{"compound": "VF2", "space_group": "Pa-3", "method": "DFT-r2SCAN", "density [g/cm³]": 4.38, "energy above competing phases [meV/atom]": 15, "cohesive energy [eV/atom]": 5.17, "observed": "VF2 (P42/mnm): density = 3.96 g/cm³ (293 K)"}
{"compound": "CsAlO2", "space_group": "Cmce", "method": "r2SCAN+U", "volume [Å³ per atom]": 18.6, "observed": "CsAlO2 (Fd-3m): volume = 16.60 Å³/atom (diffraction)"}
{"compound": "orthorhombic MnPdO₄", "space_group": "Fdd2", "method": "r2SCAN+U", "shear modulus [GPa]": 117, "Young's modulus [GPa]": 298}
{"compound": "orthorhombic Fe₂Ni₃Al", "space_group": "Cmmm", "method": "DFT-r2SCAN", "volume [Å³ per atom]": 11.4}